{"compound": "monoclinic Cu2HgSnSTe3", "space_group": "Cm", "method": "PET-OMat-S (machine-learned potential)", "mean atomic volume [Å^3/atom]": 28.6}
{"compound": "orthorhombic Y2Si3", "space_group": "Imm2", "method": "r2SCAN", "mean atomic volume [Å^3/atom]": 21.5}
{"compound": "Al5N3O3", "space_group": "Pmm2", "method": "MACE-MPA-0 (machine-learned potential)", "mean atomic volume [Å^3/atom]": 11.6}
{"compound": "Mo2W7", "space_group": "P-3m1", "method": "MACE-MPA-0 (machine-learned potential)", "mean atomic volume [Å^3/atom]": 15.9}
{"compound": "orthorhombic MgZn2Se2Te", "space_group": "Imm2", "method": "r2SCAN+rVV10", "mean atomic volume [Å^3/atom]": 25.5}
{"compound": "trigonal Sc3YAl8", "space_group": "P3m1", "method": "r2SCAN+SOC", "mean atomic volume [Å^3/atom]": 18.5}
{"compound": "monoclinic SrCaCdTeO6", "space_group": "Cm", "method": "PBEsol", "mean atomic volume [Å^3/atom]": 13.3}
{"compound": "NaAgAl2S4", "space_group": "I-4", "system": "+2% biaxial strain in the (001) plane", "method": "HISS", "mean atomic volume [Å^3/atom]": 22.0}
{"compound": "rhombohedral Ca4N2ClI", "space_group": "R-3m", "method": "SevenNet-l3i5 (machine-learned potential)", "mean atomic volume [Å^3/atom]": 21.3}
{"compound": "orthorhombic Ni4MnCu3", "space_group": "Fmm2", "method": "r2SCAN", "mean atomic volume [Å^3/atom]": 11.2}
{"compound": "tetragonal BaRu2SiP", "space_group": "I4mm", "method": "PET-OMat-S (machine-learned potential)", "mean atomic volume [Å^3/atom]": 20.6}
{"compound": "orthorhombic Ca4SeS2Te", "space_group": "Pmmm", "method": "HSE06", "mean atomic volume [Å^3/atom]": 26.3}
{"compound": "ringwoodite (dimagnesium silicate)", "system": "+1% biaxial strain parallel to (110)", "lab value": "unstrained Mg2SiO4 (Fd-3m): volume = 9.36 Å³/atom (diffraction)", "method": "SevenNet-l3i5 (machine-learned potential)", "mean atomic volume [Å^3/atom]": 9.8}
{"compound": "cubic ordered Zr0.5Ti0.5Fe2", "space_group": "F-43m", "method": "SevenNet-0 (machine-learned potential)", "mean atomic volume [Å^3/atom]": 13.8}
{"compound": "In3AlP4", "space_group": "I-42m", "system": "-2.4% biaxial strain in the (100) plane", "method": "PBEsol", "mean atomic volume [Å^3/atom]": 23.5}
{"compound": "rhombohedral GeBi2Te4", "space_group": "R3m", "lab value": "GeBi2Te4 (R-3m): volume = 29.61 Å³/atom (diffraction)", "method": "optB88-vdW", "mean atomic volume [Å^3/atom]": 34.2}
{"compound": "PdPt2Te3Se3", "space_group": "R3", "method": "rVV10", "mean atomic volume [Å^3/atom]": 23.8}
{"compound": "orthorhombic V5Cu", "space_group": "Cmmm", "method": "r2SCAN", "mean atomic volume [Å^3/atom]": 13.0}
{"compound": "double perovskite NaLa2TaO6", "method": "BEEF-vdW", "mean atomic volume [Å^3/atom]": 14.4}
{"compound": "tetragonal BaAu2Ge2", "space_group": "I4/mmm", "method": "LDA", "mean atomic volume [Å^3/atom]": 21.6}
{"compound": "orthorhombic AlB2N3", "space_group": "Imm2", "system": "-1% biaxial strain parallel to (010)", "method": "PBEsol", "mean atomic volume [Å^3/atom]": 7.1}
{"compound": "monoclinic IrSbP", "space_group": "P2_1/c", "method": "r2SCAN", "mean atomic volume [Å^3/atom]": 18.7}
{"compound": "HfPtPd2", "space_group": "I4/mmm", "method": "HISS", "mean atomic volume [Å^3/atom]": 15.9}
{"compound": "monoclinic Sr2Ca4P3At3", "space_group": "C2/m", "method": "PBEsol", "mean atomic volume [Å^3/atom]": 31.4}